Q: What does HSE give for rhombohedral hexalithium uranate (Li6UO6) in R-3m?
A: The calculated largest energy gap near the Fermi level is 4.146 eV and the calculated energy of the lowest unoccupied state relative to the highest occupied state is 4.146 eV.

Task: estimate the r²SCAN result for the point defect Te_Ag^0 in monoclinic AgTl3Te2 in P2_1/c (24-atom simulation cell).
Answer: calculated largest energy gap near the Fermi level 0.537 eV and calculated energy of the lowest unoccupied state relative to the highest occupied state 0.000 eV

Task: estimate the HSE result for rhombohedral Hg2Zn3S3Se2 in R3m.
Answer: calculated largest energy gap near the Fermi level 0.881 eV and calculated energy of the lowest unoccupied state relative to the highest occupied state 0.881 eV

Q: What does GGA-PBEsol give for orthorhombic GeCu2O4 in Fddd (remark: not the ground state; doubtful)?
A: The calculated largest energy gap near the Fermi level is 0.326 eV.

Task: estimate the HSE result for the point defect H_i^0 in monoclinic Fr2Na3Br5 in C2/m (30-atom simulation cell).
Answer: calculated largest energy gap near the Fermi level 3.450 eV, calculated energy of the lowest unoccupied state relative to the highest occupied state 3.450 eV, total magnetic moment per cell 1 Bohr magnetons and highest spin moment of any atom 0.754 Bohr magnetons

Task: estimate the rev-vdW-DF2 result for the point defect V_In^0 (next to 2 As and 2 P) in monoclinic In2Ga4PAs5 in Cm (36-atom simulation cell).
Answer: calculated largest energy gap near the Fermi level 0.236 eV and calculated energy of the lowest unoccupied state relative to the highest occupied state 0.000 eV

Task: estimate the HSE result for triclinic Y2C3N6 in P-1.
Answer: calculated largest energy gap near the Fermi level 3.594 eV and calculated energy of the lowest unoccupied state relative to the highest occupied state 3.594 eV

Q: What does HSE give for the point defect As_Te in rhombohedral ScTlTe2 in R-3m (1 of 14 replaced)?
A: The calculated largest energy gap near the Fermi level is 0.461 eV and the calculated energy of the lowest unoccupied state relative to the highest occupied state is 0.000 eV.

Q: What does HISS give for the point defect Se_F (site 2 of 3) in monoclinic BaBOF3 in P2_1/c (1 of 24 replaced) (remark: doubtful: the cell isn't fully relaxed)?
A: The calculated largest energy gap near the Fermi level is 3.926 eV, the calculated energy of the lowest unoccupied state relative to the highest occupied state is 2.166 eV, the total magnetic moment per cell is 1 Bohr magnetons and the highest spin moment of any atom is 0.766 Bohr magnetons.

Task: estimate the vdW-DF2 result for the point defect Fe_Ti in half-Heusler TiPtGe in F-43m (1 of 8 replaced).
Answer: calculated largest energy gap near the Fermi level 0.348 eV and calculated energy of the lowest unoccupied state relative to the highest occupied state 0.000 eV

Q: What does r²SCAN give for the point defect Sc_Ta (3-fold site) in hexagonal perovskite Ba5Ta4O15 (1 of 4 replaced)?
A: The calculated largest energy gap near the Fermi level is 2.391 eV and the calculated energy of the lowest unoccupied state relative to the highest occupied state is 0.266 eV.
In experiments on undoped Ba5Ta4O15 (P-3m1), the band gap is 4.5 eV (powder, diffuse reflectance).

Q: What does TPSSh give for orthorhombic TaVO5 in Pnma?
A: The calculated largest energy gap near the Fermi level is 3.061 eV and the calculated energy of the lowest unoccupied state relative to the highest occupied state is 3.061 eV.

Task: estimate the HSE result for monoclinic ordered Sn0.3Ge0.3Si0.4 in Cm.
Answer: calculated largest energy gap near the Fermi level 0.593 eV and calculated energy of the lowest unoccupied state relative to the highest occupied state 0.593 eV

Q: What does HISS give for cubic Na4HF3 in Pm-3m?
A: The calculated largest energy gap near the Fermi level is 7.520 eV and the calculated energy of the lowest unoccupied state relative to the highest occupied state is 7.520 eV.

Task: estimate the PBE0 result for N substituting for O (site 5 of 7) in BaH2SiP4O14 in P-1 (7.14% N) (remark: doubtful).
Answer: calculated largest energy gap near the Fermi level 4.685 eV

Task: estimate the HSE result for the point defect Ar_i^0 in hexagonal gallia (Ga2O3) in P6_3/mmc (40-atom simulation cell).
Answer: calculated largest energy gap near the Fermi level 3.065 eV and calculated energy of the lowest unoccupied state relative to the highest occupied state 3.065 eV
When undoped Ga2O3 (C2/m) is measured, the band gap is 4.9 eV (bulk).

Task: estimate the HSE result for the point defect P_N in chalcopyrite zinc tin nitride (1 of 16 replaced).
Answer: calculated largest energy gap near the Fermi level 0.818 eV and calculated energy of the lowest unoccupied state relative to the highest occupied state 0.818 eV

Q: What does HSE give for the point defect Br_Te in chalcopyrite silver indium telluride (1 of 16 replaced)?
A: The calculated largest energy gap near the Fermi level is 0.790 eV and the calculated energy of the lowest unoccupied state relative to the highest occupied state is 0.000 eV.
When undoped AgInTe2 (chalcopyrite, I-42d) is measured, the band gap is 0.95 eV.

Task: estimate the HSE result for anosovite-type tantalum(V) nitride.
Answer: calculated largest energy gap near the Fermi level 2.265 eV and calculated energy of the lowest unoccupied state relative to the highest occupied state 2.265 eV

Q: What does HSE give for a neutral S vacancy in RbAg2PS2Se2 in C2 (32-atom cell)?
A: The calculated largest energy gap near the Fermi level is 1.928 eV and the calculated energy of the lowest unoccupied state relative to the highest occupied state is 1.928 eV.

Task: estimate the r²SCAN+D3(BJ)-ATM+SOC result for the point defect Ag_Ca in cubic calcium metasilicate perovskite (1 of 8 replaced).
Answer: calculated largest energy gap near the Fermi level 4.845 eV and calculated energy of the lowest unoccupied state relative to the highest occupied state 0.000 eV

Q: What does HSE03 give for orthorhombic copper germanium sulfide (Cu2GeS3) in Fdd2?
A: The calculated largest energy gap near the Fermi level is 0.909 eV and the calculated energy of the lowest unoccupied state relative to the highest occupied state is 0.909 eV.
As measured, Cu2GeS3 (Cc) has a band gap of 1.65 eV (powder, 295 K, quantum-efficiency edge).

Q: What does HSE give for the point defect V_N^0 (next to 5 Sc and 1 Y) in cubic YSc7N8 in Fm-3m (32-atom simulation cell)?
A: The calculated largest energy gap near the Fermi level is 0.326 eV and the calculated energy of the lowest unoccupied state relative to the highest occupied state is 0.000 eV.

Task: estimate the r²SCAN result for monoclinic Mg3Zn5Se4Te4 in Pm.
Answer: calculated largest energy gap near the Fermi level 1.621 eV and calculated energy of the lowest unoccupied state relative to the highest occupied state 1.621 eV